First-principles data

## Al1 Na1 Te2 (#5)
LDA results
E<sub>f</sub>: -0.56 eV atom⁻¹

## ZrScV10 (C2/m)
HISS results
density of electronic states g(E) within roughly 0.4 eV on either side of the Fermi level: 0.939 states/eV per atom

## ordered In<sub>0.8</sub>Ga<sub>0.2</sub>N (#82)
PBEsol results
second-order elastic constant C<sub>44</sub>: 90.07 GPa
polycrystalline Poisson's ratio ν (Hill average): 0.316
H<sub>V</sub> (empirical estimate): 9.118 GPa
longitudinal sound velocity v<sub>l</sub> (polycrystalline): 5.739 km s⁻¹
S-wave velocity of the polycrystalline material: 2.974 km s⁻¹
Debye temperature Θ<sub>D</sub> from the average sound velocity: 405.8 K

## ordered Rh<sub>3</sub>As<sub>1.5</sub>P<sub>0.5</sub> (#42)
PET-MAD-S 1.6 (machine-learned potential) results
average volume per atom: 15.1 A^3/atom

## C1 Ga1 W2 (#160), (0001) in-plane biaxial strain of +2.4%
HSE06 results
calculated bandgap energy: 0.00 eV

## Al2 N1 P1 (#31)
PBEsol results
isotropic shear modulus μ (Hill approximation): 50.69 GPa
Young's modulus (Voigt–Reuss–Hill average): 133.2 GPa
polycrystalline Poisson's ratio ν (Hill average): 0.314
H<sub>V</sub> (empirical estimate): 7.655 GPa
longitudinal sound velocity v<sub>l</sub> (polycrystalline): 8.142 km s⁻¹
S-wave velocity of the polycrystalline material: 4.240 km s⁻¹

## Ca1 S1 Sb1 Y1 (#160)
PBEsol results
density of electronic states g(E) within roughly 0.2 eV on either side of the Fermi level: 0.158 states/eV per atom
⟨v<sub>F</sub>⟩: 4.418 10⁵ m/s
isotropic shear modulus μ (Hill approximation): 34.41 GPa
Young's modulus (Voigt–Reuss–Hill average): 85.65 GPa
second-order elastic constant C<sub>11</sub>: 93.22 GPa
second-order elastic constant C<sub>12</sub>: 30.63 GPa

## scheelite-type CaMoO4 (I41/a), +2% biaxial strain in the (001) plane
optB86b-vdW+U results
calculated minimum vertical band gap: 3.523 eV
lab value: unstrained CaMoO4 (I41/a): band gap = 4.76 eV (single crystal, optical absorption edge)